DFT results

Within vdW-DF2, orthorhombic BaZnF₄ (Cmc2₁) is found to have a cell length a of 4.320 angstrom, a lattice parameter b of 14.875 angstrom and a lattice parameter c of 5.995 angstrom. Experimentally, BaZnF4 (Cmc21) has a = 4.197, b = 14.546, c = 5.839 Å (295 K, diffraction, on the paper's own axes).
Ba2CuTeO6 (C2/m) was studied in revTPSS, where its cell length a equals 10.230 angstrom, its lattice parameter b equals 5.720 angstrom, its lattice parameter c equals 10.205 angstrom and its angle between the a and c axes equals 108.17 deg.
Within PBE+D3, cubic ZnCo₂O₄ (Fd3̄m) is found to have a cell length a of 8.105 angstrom. Measurements on it find a = 8.124 Å (spinel).
Within vdW-DF2, orthorhombic BaZnOS (Cmcm) is found to have a cell length a of 4.049 angstrom, a lattice parameter b of 13.345 angstrom and a lattice parameter c of 6.297 angstrom. Experimentally, it has a = 3.962, b = 12.854, c = 6.117 Å (240 K, diffraction, on the paper's own axes).
Within rVV10, trigonal Bi₄GeTe₇ (P3̄m1) is found to have a cell length a of 4.465 angstrom and a lattice parameter c of 24.341 angstrom. In experiments on it, a = 4.353, c = 23.939 Å (300 K, powder XRD).
rhombohedral PtTe (R3̄m) was studied in r2SCAN+D3, where its cell length a equals 3.962 angstrom and its lattice parameter c equals 20.110 angstrom. Experiment gives PtTe (R-3m) a = 3.958, c = 19.819 Å (295 K, powder X-ray diffraction).
orthorhombic NaGe₃P₃ (Pmc2₁) was studied in LAK, where its cell length a equals 3.675 angstrom, its lattice parameter b equals 8.437 angstrom and its lattice parameter c equals 10.577 angstrom. In the lab, it shows a = 3.628, b = 8.407, c = 10.332 Å (93 K, diffraction, on the paper's own axes).
Within SCAN, tetragonal Li₂B₄O₇ (I4₁cd) is found to have a cell length a of 9.425 angstrom and a lattice parameter c of 10.401 angstrom. Experiment gives it a = 9.47, c = 10.26 Å (diffraction).
CsCl-type MgAg was studied in r2SCAN+D4, where its cell length a equals 3.292 angstrom. Experimentally, it has a = 3.287 Å (CsCl type (B2)).
PrNi5 (P6/mmm) was studied in PBE, where its cell length a equals 4.991 angstrom and its lattice parameter c equals 3.970 angstrom. Experiment gives it a = 4.948, c = 3.973 Å (CaCu5 type).
Within r2SCAN, cubic Na₂S is found to have a cell length a of 6.497 angstrom. In the lab, it shows a = 6.539 Å (antifluorite).
Within rev-vdW-DF2, monoclinic Ag₂MoI₄O₁₄ (C2/c) is found to have a cell length a of 12.370 angstrom, a lattice parameter b of 5.699 angstrom, a lattice parameter c of 17.432 angstrom and an angle between the a and c axes of 98.79 deg.
Within rVV10, Cs4Ge(P2Se6)2 (Pca21) is found to have a cell length a of 14.412 angstrom, a lattice parameter b of 7.511 angstrom and a lattice parameter c of 24.805 angstrom. As measured, Cs4Ge(P2Se6)2 (Pca21) has a = 14.327, b = 7.62, c = 24.63 Å (293 K, diffraction, on the paper's own axes).
rock-salt CsF (Fm-3m) was studied in HSE06+D3, where its cell length a equals 5.949 angstrom. When CsF (Fm-3m) is measured, a = 6.02 Å (NaCl structure, 293 K).
cubic SrGeO₃ (Pm3̄m) was studied in PBE, where its cell length a equals 3.854 angstrom.
δ-CsSnI₃ was studied in rev-vdW-DF2, where its cell length a equals 10.415 angstrom, its lattice parameter b equals 4.733 angstrom and its lattice parameter c equals 17.681 angstrom. Experimentally, CsSnI3 (Pnma) has a = 10.35, b = 4.763, c = 17.684 Å (300 K, diffraction, on the paper's own axes).